Calculated properties

t-Se, shear strain of +3% between the [11-20] and [0001] directions
functional: HSE06+D3
mean distance to the closest neighbouring atom: 2.348 Å
shortest Se–neighbor distance in the first coordination shell: 2.348 Å
d_max from Se to its first coordination shell: 2.349 Å

In3GaPAs3 (P3m1), +0.75% biaxial strain in the (0001) plane
functional: rMS-RPBEl
energy relative to the unstrained structure: 1.205 meV per atom
⟨σ∥⟩ (tension positive): 0.914 GPa

MoPt3 (Pm-3m), +1.5% biaxial strain in the (001) plane
functional: r2SCAN
calculated bandgap: 0.00 eV

Al3Ga4NP6 (R3m)
functional: PBEsol
heat of formation: -0.43 eV per atom

In5Au (Cmmm)
functional: PET-OMat-S (machine-learned potential)
heat of formation: -0.04 eV per atom

AlNiCo (I4mm)
functional: MACE-MPA-0 (machine-learned potential)
heat of formation: -0.32 eV per atom

Zn4TeSSe2 (Pm), Pm ordered phase, 46% dissimilar pairs
functional: Stillinger-Weber (force field)
atomic volume: 23.6 Å³ per atom

NbNO5 (P4/nmm)
functional: rSCAN
remark: doubtful: it includes the strain energy of another functional's geometry
heat of formation: -1.23 eV per atom

EuHCl (P4/nmm), uniaxially strained by +0.5% along [110]
functional: PBE0
net spin moment: 2.33 μ_B/atom

GaInAg2Au8 (C2/m), ordered variant in C2/m
functional: HISS
calculated bandgap: 0.00 eV

WYO4 (Cmmm), -1.5% (010) biaxial strain
functional: PBEsol
remark: doubtful
energy relative to the unstrained structure: 9.995 meV per atom

Ge2Si11C (Imm2), P = 12 GPa
functional: PBEsol
atomic volume: 16.9 Å³ per atom

W3MoO12 (Pmmm)
functional: r2SCAN
lattice parameter a: 3.804 Å
cell parameter along the b axis: 5.381 Å
lattice parameter c: 10.76 Å
ρ: 6.330 g/cm3
mean distance to the closest neighbouring atom: 1.901 Å
shortest W–neighbor distance in the first coordination shell: 1.902 Å

SbTe3 (Cmcm)
functional: r²SCAN+rVV10
ρ: 6.570 g/cm3
mean distance to the closest neighbouring atom: 3.093 Å
lattice parameter a: 3.970 Å
cell parameter along the b axis: 15.58 Å
lattice parameter c: 8.246 Å
avg. NN distance at the Sb site (8 neighbors): 3.214 Å

B2ClBr5 (Pm), P = 4 GPa
functional: rev-vdW-DF2
atomic volume: 23.3 Å³ per atom

CuInO (Cmme), P = 2.5 GPa
functional: PBEsol
d_max from O to its first coordination shell: 1.827 Å
relative volume change: -8.149 %

Zn3Zr2Hf (I4/mmm)
functional: optPBE-vdW
remark: doubtful: the average over energy may be far from the value at the Fermi level itself, and can even change the other way
N(E) within ~0.4 eV of EF: 0.502 states/eV per atom

FeNi3 (Pmmn), -2% (001) biaxial strain
functional: GAM
net spin moment: 1.19 μ_B/atom
lab value: unstrained Fe0.25Ni0.75 (Pm-3m): saturation moment per atom 1.22 μB (single crystal, 300 K, atomically ordered, volume magnetization)

AsOF (P21), -0.5% (010) biaxial strain
functional: rev-vdW-DF2
d_max from F to its first coordination shell: 1.826 Å
ε⊥ (normal to the (010) plane): 0.278 %

ZrGeO4 (I41/amd), in the UGeO4 lattice
functional: HSE06
calculated Eg^dir: 5.354 eV

K4Li2AlGaP4 (I222), at 2 GPa
functional: HSE06
remark: doubtful
reciprocal of the direction-averaged inverse hole effective mass: 0.994 mₑ

ZrVCu2Ge4 (P4mm)
functional: PBEsol
remark: without LO-TO splitting
highest optical phonon frequency at Γ: 266 cm⁻¹

CuNi2Co7 (P3m1)
functional: MVS
N(E) within ~0.2 eV of EF: 0.778 states/eV per atom
spin polarisation near the Fermi level: -67.63 %
largest local magnetic moment (spin contribution): 1.885 μ_B

SiGe4C3 (I-42m), biaxially strained by +4.5% in the (100) plane, cell otherwise fixed
functional: SCAN+rVV10
energy relative to the unstrained structure: 56.73 meV per atom
⟨σ∥⟩ (tension positive): 12.90 GPa

L12 SnPt3 (Pm-3m)
functional: HISS
atomic volume: 16.0 Å³ per atom
lab value: volume 16.00 Å³/atom (diffraction)

Ir2Cu5 (R-3m)
functional: PET-OMat-S (machine-learned potential)
atomic volume: 12.9 Å³ per atom

MoGeO4 (P-421m)
functional: TASK
calculated bandgap: 0.00 eV

TaHf2S2Se4 (Cm)
functional: rev-vdW-DF2
heat of formation: -1.26 eV per atom

TiN (P-6m2)
functional: HSE06
remark: doubtful: it includes the strain energy of another functional's geometry
heat of formation: -1.57 eV per atom
lab value: TiN (face-centred cubic, Fm-3m): formation enthalpy -80.5 kcal/mol, or -1.75 eV/atom

CoCu3 (Pm-3m), spins tetrahedral
functional: PBEsol
mean distance to the closest neighbouring atom: 2.505 Å

Ga3Al5N8 (Pm), Pm order with 50% unlike pairs
functional: r²SCAN+D3(BJ)
calculated bandgap: 3.91 eV

In2MgGeN4 (Pmm2)
functional: PET-OMAD-S (machine-learned potential)
remark: without LO-TO splitting
highest optical phonon frequency at Γ: 699 cm⁻¹